Calculated properties

| Crystal | Symmetry | lab value | Functional | Isotropic shear modulus [GPa] | Isotropic Young's modulus [GPa] | Isotropic Poisson's ratio | Elastic constant C11 [GPa] | Elastic constant C12 [GPa] | Elastic constant C13 [GPa] |
|---|---|---|---|---|---|---|---|---|---|
| Cu3SbSe4 | I-42m | shear modulus = 19 GPa (298 K), Young's modulus = 53 GPa (298 K), Poisson's ratio = 0.3 (polycrystal, 96.6% dense, 295 K, from measured sound velocities) | r²SCAN+D3 | 23.8 | 64.0 | 0.345 | 89.0 | 59.2 | 58.9 |
| CsCl-type thallium bromide | No. 221 | shear modulus = 8.7 GPa, Young's modulus = 24 GPa, Poisson's ratio = 0.323 (CsCl type, single crystal, 298 K, Hill average of single-crystal constants, ultrasonic pulse), C11 = 37.6 GPa (cubic, single crystal, 298 K), C12 = 14.58 GPa (cubic, single crystal, 298 K) | SCAN | 10.6 | 28.1 | 0.322 | 45.5 | 16.7 | 16.7 |